Computed values

| Crystal | Symmetry | Case | Method | Remark | Result | experimental value |
|---|---|---|---|---|---|---|
| InAl5P2As4 | P3m1 | -0.5% biaxial strain in the (0001) plane | PBEsol+SOC | - | hole mass (harmonic mean over directions) 0.240 m_e | - |
| Ca3Ga intermetallic | P4/mmm | - | MS-B86bl | - | volume 34.5 Å³ per atom | - |
| HfZr3Si8 | Pm | - | r2SCAN | - | density of states within about 0.4 eV of the Fermi level 0.252 states/eV per atom; energy relative to the Cm order 0.018 meV/atom | - |
| CrRuIrGa | R3m | +2% uniaxial strain along [1-100], other dimensions held | r2SCAN | - | net moment 0.00 μB per atom | - |
| Na2LaSbTe3S | Pm | - | r2SCAN+D3(BJ)+SOC | - | energy of formation -1.19 eV per atom | - |
| BiTlF6 | Fm-3m | +1.2% uniaxial strain along [001] | PET-OMat-S (machine-learned potential) | - | volume 22.5 Å³ per atom | - |
| rhombohedral Ni3C | - | - | r2SCAN | - | volume 9.6 Å³ per atom | - |
| cesium oxide Cs2O | Pnnm | - | r2SCAN | - | volume 33.0 Å³ per atom | Cs2O (R-3m): volume = 33.10 Å³/atom (diffraction) |
| Sr4Ru2CoNiSi4 | Aem2 | - | MACE-MPA-0 (machine-learned potential) | - | shear modulus (Hill average) 23.18 GPa; Young's modulus (Hill average) 56.25 GPa; highest zone-centre vibration of the computed cell 324.2 cm⁻¹; energy relative to the I-42m order 3.318 meV/atom; Poisson's ratio (Hill average) 0.214; longitudinal speed of sound in a polycrystal 3.742 km/s | - |
| RaBi2O6 | P-31m | - | SCAN | - | energy of formation -1.42 eV per atom | - |
| Cu3In2Sn3 | R-3m | - | MS0 | - | computed band gap 0.00 eV | - |
| CeCo2Al3 intermetallic | P6/mmm | - | r2SCAN | doubtful; without LO-TO splitting | top optical phonon 474 cm⁻¹ | - |
| calcium nickel nitride CaNiN | P4/mmm | - | PBEsol+DMFT | - | largest lasting moment of a d shell in the paramagnet 0.160 μB; largest instantaneous moment of a d shell 1.022 μB; mass enhancement of the quasiparticles 1.456 | - |
| Ru2CoAl4 | R-3m | - | HSE06 | - | elastic constant C33 296.6 GPa; elastic constant C44 64.98 GPa; Poisson's ratio (Hill average) 0.306; longitudinal speed of sound in a polycrystal 6.607 km/s; transverse speed of sound in a polycrystal 3.496 km/s; elastic Debye temperature 483.1 K | - |
| C2H4N2S2 | P21/c | at 4 GPa | rVV10 | doubtful | hole mass (harmonic mean over directions) 2.153 m_e | - |
| strontium nickel oxide Sr2Ni3O8 | C2/m | - | r2SCAN | - | mean electron mass 2.27 electron masses | - |
| PuSb | Fm-3m | - | TM | - | net moment 2.50 μB per atom | saturation moment per atom = 0.34 μB (single crystal, 5 K, SQUID magnetization) |
| RhNi6Cu5 intermetallic | Immm | - | r2SCAN | doubtful | energy of formation 0.06 eV per atom | - |
| PtSnMoS6 | P3m1 | - | MS-PBEl | - | density of states within about 0.2 eV of the Fermi level 0.171 states/eV per atom | - |
| InSnCu2 intermetallic | P-6m2 | - | r2SCAN | - | density of states within about 0.4 eV of the Fermi level 0.324 states/eV per atom | - |
| Co4Ga3Ge | R-3m | - | MVS | - | computed band gap 0.00 eV | - |
| manganese iron gallium carbide Mn6FeGaC2 | Fm-3m | - | rMS-RPBEl | doubtful: it includes the strain energy of another functional's geometry | energy of formation 0.00 eV per atom | - |
| TiNi6Pb intermetallic | P4/mmm | - | PBEsol | - | elastic constant C33 261.5 GPa; elastic constant C44 101.9 GPa; Poisson's ratio (Hill average) 0.304; longitudinal speed of sound in a polycrystal 5.413 km/s; transverse speed of sound in a polycrystal 2.873 km/s; elastic Debye temperature 415.1 K | - |
| Mg6BiSbN | F-43m | +1% biaxial strain in the (001) plane | PBEsol | - | volume 19.9 Å³ per atom | - |
| B1 YSe | - | +0.8% uniaxial strain along [001] | r2SCAN | - | computed band gap 0.00 eV | unstrained YSe (Fm-3m): band gap = 0 eV (a metal, no gap) |
| tin platinum selenide Sn3Pt2Se10 | P-3m1 | - | r2SCAN+D3(BJ) | - | density 7.079 g/cm³; mean distance to the nearest neighbour 2.631 Å; lattice constant a 3.785 Å; lattice constant c 29.04 Å; mean distance from the Se site to its 3 nearest neighbours 2.632 Å | - |
| GeSi8C | R3m | -1.5% uniaxial strain along [11-20] | SevenNet-l3i5 (machine-learned potential) | - | energy relative to the unstrained cell 1.288 meV/atom; uniaxial stress, positive in tension -1.446 GPa | - |
| GaBr2I | C2/m | at 4 GPa | HLE16 | doubtful | mean electron mass 3.20 electron masses | - |
| α-PbO2-type GeO2 | Pbcn | - | HSE06 | - | elastic Debye temperature 768.7 K | GeO2 (tetragonal, P42/mnm): Debye temperature = 870 K |
| Pb2SnSiSb4 | I-4 | - | HSE06 | - | computed band gap 0.00 eV | - |
| Ni3In2Bi intermetallic | P63/mmc | - | LDA | doubtful: it includes the strain energy of another functional's geometry | energy of formation -0.12 eV per atom | - |
| barium zinc selenide Ba3ZnSe4 | R-3c | - | HSE06 | - | computed band gap 2.69 eV | - |